Formula, Space group, System, Method, Remark, Atomic volume [Å3/atom], measured
CuAl3, "C2/m, no. 12", -, r2SCAN, -, 15, -
CaScGa, P4/nmm, -, r2SCAN, -, 26, -
IrAgCu2, "P4/mmm, no. 123", at 5 gigapascals, r2SCAN, -, 13, -
ZnO, "P42/mnm, no. 136", +2.4% strain applied along the [001] axis, PBEsol, -, 12, "unstrained ZnO (P63mc): volume 11.90 Å³/atom (293 K, diffraction)"
AlZn3, "R-3m, no. 166", (0001) in-plane biaxial strain of +3%, r2SCAN, -, 15, -
Ga2Se2Te, "I41md, no. 109", +1% strain applied along the [001] axis, r2SCAN-L, -, 29, unstrained Ga2Se2Te (I41md): volume 28.26 Å³/atom (diffraction)
KAuSe2, "P4/mbm, no. 127", -, r2SCAN, -, 28, volume 27.16 Å³/atom (diffraction)
Ca2PtAuP2, "P-6m2, no. 187", (001) in-plane biaxial strain of +1.5%, SevenNet-0 (machine-learned potential), -, 21, -
FeGa2S4, "P-42m, no. 111", -, HSE06, not the ground state, 21, FeGa2S4 (P-3m1): volume 19.91 Å³/atom (diffraction)
HfNb2N, "P4/nmm, no. 129", (001) in-plane biaxial strain of +1%, r2SCAN+SOC, -, 15, -
Cs2LiAuF6, "I4/mmm, no. 139", -, LDA, -, 16, -
CsMgN3O6, R3, -, HSE06, -, 14, -
Ba4Mg2BiAsSb2, "Pm, no. 6", -, PBEsol, -, 35, -
InAl2PAs2, "I-4m2, no. 119", -3% strain applied along the [110] axis, r2SCAN, -, 23, -
ZrSnPtS6, P3m1, -, rev-vdW-DF2, -, 21, -
SrTa2S5O, "Cm, no. 8", -1% strain applied along the [001] axis, SevenNet-l3i5 (machine-learned potential), -, 23, -
SrCu2Te2, "I4/mmm, no. 139", +1.2% strain applied along the [100] axis, r2SCAN, -, 25, -
AuSbS2, "Cm, no. 8", -, r2SCAN+D3(BJ), -, 23, -
La2AsSe, P4/mmm, -, LDA+SOC, -, 27, -
SrZrO3, "R-3c, no. 167", -, LDA, -, 13, SrZrO3 (Pnma): volume 13.79 Å³/atom (diffraction)
CaLa2Te3, P-3m1, -, PET-OMat-S (machine-learned potential), -, 34, -
HfZrN2, "I41/amd, no. 141", -, r2SCAN, -, 12, -
VSe, "P-6m2, no. 187", -, BEEF-vdW, -, 16, VSe (P63/mmc): volume 16.59 Å³/atom (diffraction)
HfTe3, "P21/m, no. 11", -, LDA, -, 27, -